BEEF-vdW predicts that TiPtGa (P63/mmc) has an E_form of -0.77 eV per atom. rVV10 gives YZnSi (I41md) a mean atomic volume of 20.0 Å3/atom. DD-r²SCANH predicts that Sc4YAl3N8 (R3m) has a theoretical band gap of 1.38 eV. PET-MAD-S 1.6 (machine-learned potential) gives ordered InP0.2As0.4Sb0.4 (Imm2) (shear strain of +2.4% between the [100] and [001] directions) (remark: without LO-TO splitting) a highest phonon wavenumber at q = 0 (without LO–TO splitting) of 304 cm^-1. HSE06 gives Rh5Zn (Cmmm) (remark: without LO-TO splitting) a highest phonon wavenumber at q = 0 (without LO–TO splitting) of 232 cm^-1. PBE0 predicts that La2GaFeO6 (R-3) (remark: not the ground state) has a mean atomic volume of 11.9 Å3/atom. In the lab, CaF2 (Fm-3m) shows a band gap of 12.1 eV (bulk). HSE06 predicts that cubic calcium fluoride has a theoretical band gap of 9.40 eV. r²SCAN gives Pb4S3Te (Amm2) a mean atomic volume of 29.0 Å3/atom. PBEsol gives Ba2Sc2O5 (C2/m) a theoretical band gap of 3.64 eV. Experiment gives unstrained Pd (Fm-3m) a band gap of 0 eV (a metal, no gap). HSE06 gives fcc palladium ((111) plane strained biaxially by +1.5%) a theoretical band gap of 0.00 eV. r²SCAN predicts that KLiSnS2 (C2/m) has a mean K–neighbor distance (8 nearest neighbors) of 3.375 Å. PBEsol+DMFT gives ZrVGe (I4/mmm) a largest persistent d-electron local moment in the paramagnet of 0.248 μ_B, an instantaneous d-shell moment (maximum over sites) of 1.881 μ_B and a quasiparticle mass enhancement 1/Z of 1.237. r²SCAN+D3(BJ) predicts that Sn3TeSe8 (R-3m) (shear strain of +0.75% between the [11-20] and [0001] directions) has a mean NN distance of 2.723 Å, a shortest Sn–neighbor distance in the first coordination shell of 2.714 Å and a longest Sn–neighbour distance in the first coordination sphere of 2.719 Å. HISS predicts that InGa5BAs7 (R3m) has a CBM effective mass of 0.14 m_e. Experimentally, GaSe (P63/mmc) has a volume of 24.24 Å³/atom (diffraction). LDA gives GaSe (gallium(II) selenide) (C2/m) a mean atomic volume of 23.3 Å3/atom. rVV10 predicts that ordered InSe0.75S0.25 (R3m) (remark: doubtful: the gap is so narrow that the bands may be crossed or inverted) has a theoretical minimum vertical band gap of 0.192 eV. r²SCAN0+SOC predicts that ordered ZnS0.25Se0.5Te0.25 (I-42m) (-3% [001] uniaxial strain) has a theoretical minimum vertical band gap of 3.229 eV, a strain energy Es of 3.290 meV per atom and a uniaxial stress (tension positive) of -1.453 GPa. HSE06 predicts that SrCu4Ag (R3m) has an isotropic aggregate VS of 1.639 km s⁻¹ and a θD from elastic constants of 210.7 K. WC gives NaCuAl2O4 (R-3m) (m/n superlattice, m = 1, n = 1) a R(589 nm) of 13.37 %, a n at 589 nm of 2.152, an absorption index k at 589 nm of 0.034, a n at 193 nm of 1.925 and an absorption index k at 193 nm of 0.428. HSE06 gives Lu2PdAg (P4/mmm) a frequency of the lowest Γ-point optical mode (negative values denote imaginary frequencies) of 64.98 cm^-1. PET-OMat-S (machine-learned potential) predicts that GaIn4AsN4 (Cm) has a polycrystalline longitudinal elastic wave velocity vl of 5.081 km s⁻¹, an isotropic aggregate VS of 2.729 km s⁻¹ and a θD from elastic constants of 351.7 K. LDA predicts that ordered PtAl0.75Ga0.25 (Im-3m) has a theoretical band gap of 0.00 eV. MACE-MPA-0 (machine-learned potential) gives NbFe4Au (F-43m) (constrained to the ZrFe4Au lattice) a frequency of the lowest Γ-point optical mode (negative values denote imaginary frequencies) of 97.50 cm^-1. r²SCAN gives ScNbO4 (scandium niobate) (Cmc21) a frequency of the lowest Γ-point optical mode (negative values denote imaginary frequencies) of 56.70 cm^-1.